compound  space group  system  functional  remark  result  lab value
Ag$_{2}$CsRbTe$_{4}$Zr  P2, No. 3  neutral vacant Ag site (site 2 of 2), supercell size: 36 atoms  DFT (LDA)  -  calculated max. energy gap near E$_{F}$ 1.434 eV; calculated energy gap between occupied and unoccupied states 0.000 eV  -
BrHIK  Pm, No. 6  -  evGW0@PBEsol  -  calculated max. energy gap near E$_{F}$ 6.311 eV; calculated energy gap between occupied and unoccupied states 6.311 eV  -
Ca$_{4}$NiO$_{6}$  R-3c, No. 167  S dopant on an O site, 1 out of 24  DD-RSH-CAM  -  calculated max. energy gap near E$_{F}$ 3.595 eV; calculated energy gap between occupied and unoccupied states 3.595 eV  -
Hf$_{3}$S$_{6}$Se$_{2}$Zr  Pm, No. 6  neutral vacant Se site (next to 1 Hf and 2 Zr), supercell size: 24 atoms  HSE06+D3(BJ)  doubtful: the moment doesn't fit the electron count, so bands are partly filled on this k-mesh  calculated max. energy gap near E$_{F}$ 0.526 eV; calculated energy gap between occupied and unoccupied states 0.000 eV; total spin magnetic moment of the cell 1.5 Bohr magnetons; maximum spin magnetic moment on a single atom 0.237 Bohr magnetons  -
wurtz-stannite Cu$_{2}$MgS$_{4}$Si  -  Hf dopant on a Mg site, 1 out of 4  DD-r2SCANH  -  calculated max. energy gap near E$_{F}$ 2.103 eV; calculated energy gap between occupied and unoccupied states 1.118 eV  undoped Cu2MgS4Si (Pmn21): optical gap = 3.2 eV (at an unstated temperature, by diffuse reflectance)
Ag$_{3}$PS$_{4}$  Pmn2$_{1}$, No. 31  C dopant on a S site (site 2 of 3), 1 out of 16  DFT (r2SCAN)  -  calculated max. energy gap near E$_{F}$ 1.065 eV; calculated energy gap between occupied and unoccupied states 0.133 eV  undoped Ag3PS4 (Pmn21): band gap = 2.43 eV (powder, diffuse reflectance)
InGaAl2P4  I-4  -  DFT (r2SCAN)  -  calculated max. energy gap near E$_{F}$ 1.983 eV; calculated energy gap between occupied and unoccupied states 1.983 eV  -
CuLaO$_{8}$W$_{2}$  P-1, No. 2  P dopant on an O site (site 7 of 8), 1 out of 16  hybrid DFT (HSE06)  -  calculated max. energy gap near E$_{F}$ 1.627 eV; calculated energy gap between occupied and unoccupied states 1.627 eV; total spin magnetic moment of the cell 1 Bohr magnetons; maximum spin magnetic moment on a single atom 0.408 Bohr magnetons  -
Cd$_{2}$HgMgTe$_{4}$  Pm, No. 6  neutral vacant Te site (next to 3 Cd and 1 Mg), supercell size: 32 atoms  DFT (r2SCAN)  -  calculated max. energy gap near E$_{F}$ 1.063 eV; calculated energy gap between occupied and unoccupied states 1.063 eV  -
F$_{6}$Fr$_{3}$Lu  I4/m, No. 87  neutral vacant Fr site (6-fold site), supercell size: 30 atoms  hybrid DFT (HSE06)  -  calculated max. energy gap near E$_{F}$ 7.258 eV; calculated energy gap between occupied and unoccupied states 0.074 eV; total spin magnetic moment of the cell 1 Bohr magnetons; maximum spin magnetic moment on a single atom 0.101 Bohr magnetons  -
HfPtSe$_{8}$Zr$_{2}$  P2/m, No. 10  As dopant on a Se site (next to 2 Pt and 1 Zr), 1 out of 16  DFT (r2SCAN)  -  calculated max. energy gap near E$_{F}$ 0.301 eV; calculated energy gap between occupied and unoccupied states 0.000 eV  -
As$_{3}$In$_{7}$P$_{4}$  P1, No. 1  Sb dopant on a P site (site 4 of 4), 1 out of 8  DFT (r2SCAN)  -  calculated max. energy gap near E$_{F}$ 0.447 eV; calculated energy gap between occupied and unoccupied states 0.447 eV  -